PET-OMAD-S (machine-learned potential) run on Hf1 O8 Ti1 W2 (Cmm2, no. 35), under biaxial strain of +1.5% in the (001) plane finished: cell volume per atom = 11.5 Å3/atom
PBEsol run on zinc-blende ZnSe (F-43m) finished: cell volume per atom = 22.4 Å3/atom; vs measured: volume = 22.76 Å³/atom (diffraction)
PBEsol run on Al2 S1 Se1, isolated sheet finished: calculated direct gap E_g,dir = 2.620 eV
PBE run on Cs1 Li3 S2 (P-3m1, no. 164) finished: reciprocal of the direction-averaged inverse hole effective mass = 2.705 m₀, modulus of rigidity (Hill average) = 3.14 GPa, polycrystalline Young's modulus (Hill) = 8.23 GPa, elastic stiffness constant C11 = 12.61 GPa, elastic stiffness constant C12 = 6.69 GPa
PET-OMat-S (machine-learned potential) run on TiRu3Al2 (P-3m1) finished: modulus of rigidity (Hill average) = 91.20 GPa, polycrystalline Young's modulus (Hill) = 237.3 GPa, elastic stiffness constant C11 = 321.2 GPa, elastic stiffness constant C12 = 137.3 GPa, elastic stiffness constant C13 = 135.4 GPa, elastic stiffness constant C33 = 328.4 GPa
PBEsol run on Cl6 Cs1 K1 Sn2 (P4/mmm, no. 123) finished: formation energy from the elements = -1.44 eV/atom
PBE run on HfV3O8 (Immm) finished: total magnetic moment per atom = 0.25 Bohr magnetons per atom
PBE+D3(BJ) run on Mo3 S8 W1 (P-6m2, no. 187) finished: cell volume per atom = 17.3 Å3/atom
HSE06@PBE run on Cs2 Se1 (P21/c, no. 14) finished: calculated direct gap E_g,dir = 2.668 eV
PBE run on F3 Sn1 Tl1 (Pm-3m, no. 221) finished: lowest Γ-point phonon frequency excluding acoustic modes (imaginary reported as negative) = -169.5 cm⁻¹
AM05 run on Bi1 Co1 (P63/mmc, no. 194) finished: cell volume per atom = 18.3 Å3/atom
revPBE run on Bi1 S4 Sb1 Sn1, isolated sheet (remark: doubtful) finished: electron affinity = 5.06 eV
r²SCAN run on Mg2TiSiO6 (R3), +1.6% biaxial strain in the (10-10) plane finished: reciprocal of the direction-averaged inverse hole effective mass = 1.675 m₀, ΔE vs. the undeformed cell = 4.984 meV per atom, average in-plane stress (tensile positive) = 5.551 GPa
mBJ run on Ca1 Hg1 O1 S1 (P63mc, no. 186), under biaxial strain of -0.8% in the (0001) plane finished: calculated direct gap E_g,dir = 2.041 eV
LDA run on Hf1 O2 (P42/nmc, no. 137), at p = 4 GPa finished: lowest Γ-point phonon frequency excluding acoustic modes (imaginary reported as negative) = 109.8 cm⁻¹, average high-frequency dielectric constant = 5.240, orientationally averaged refractive index in the long-wavelength limit = 2.289, optical anisotropy Δn (n_e − n_o) = -0.092; vs measured: Hf1 O2 (phase not stated) at ambient pressure: electronic permittivity = 4 (refractive index squared), refractive index = 2.08 (at 600 nm, 298 K)
LDA run on Se4 Sn1 Ti1 (P-3m1, no. 164), under biaxial strain of +0.5% in the (0001) plane finished: calculated E_gap = 0.00 eV